Calculated properties

Boltzmann equation in r2SCAN+rVV10, with Sn's mass set to 12 gives Gd2SnI2 (space group R-3m) (temperature: 300, mass of: Sn, mass: 12.0) a mean width of the phonons, as a share of their frequency, at 300 K by the Boltzmann equation in r2SCAN, with one element's mass changed of 1.10 %, a share of the lattice thermal conductivity that is tunnelling between modes at 300 K by the Boltzmann equation in r2SCAN, with one element's mass changed of 1.39 %, a share of the heat-carrying phonons' scattering that is by four-phonon collisions at 300 K by the Boltzmann equation in r2SCAN, with one element's mass changed of 14.0 % and a free path beyond which half of the heat is carried at 300 K by the Boltzmann equation in r2SCAN, with one element's mass changed of 31.7 nm.
r2SCANh gives In2BAs3O12 (space group P63/m) a volume of 13.6 Å³ per atom.
Boltzmann equation in r2SCAN, with Sr's mass set to 40.1 gives alpha-SrSiO3 (space group C2/c) (temperature: 300, mass of: Sr, mass: 40.1) a mean lattice thermal conductivity at 300 K by the Boltzmann equation in r2SCAN, with one element's mass changed of 3.49 W/(m K), a lattice thermal conductivity in its best direction at 300 K by the Boltzmann equation in r2SCAN, with one element's mass changed of 4.29 W/(m K), a lattice thermal conductivity in its worst direction at 300 K by the Boltzmann equation in r2SCAN, with one element's mass changed of 3.10 W/(m K), a ratio of the best direction's lattice thermal conductivity to the worst's at 300 K by the Boltzmann equation in r2SCAN, with one element's mass changed of 1.38, a mean lattice thermal conductivity with one isotope of each element at 300 K by the Boltzmann equation in r2SCAN, with one element's mass changed of 3.50 W/(m K) and a mean width of the phonons, as a share of their frequency, at 300 K by the Boltzmann equation in r2SCAN, with one element's mass changed of 2.40 %.
HSE06, on the structure from r2SCANh predicts that LaGeS3 (space group P21/c) has an electronic permittivity in HSE06 of 5.98.
r2SCAN meta-GGA gives Ba2Fe2OS2F2 (space group I4/mmm) a volume of 18.0 Å³ per atom. As measured, it has a volume of 18.03 Å³/atom (diffraction).
r2SCAN meta-GGA gives Fe20Al3B6 (space group Fm-3m) a formation energy of -0.19 eV per atom.
r2SCAN+D4 gives Bi10Te3 (space group R-3m) a formation energy of -0.10 eV per atom.
r2SCAN+rVV10 predicts that the (01-15) surface of Hf2AuAl3 (space group R-3m) has a surface energy of 2.13 J/m².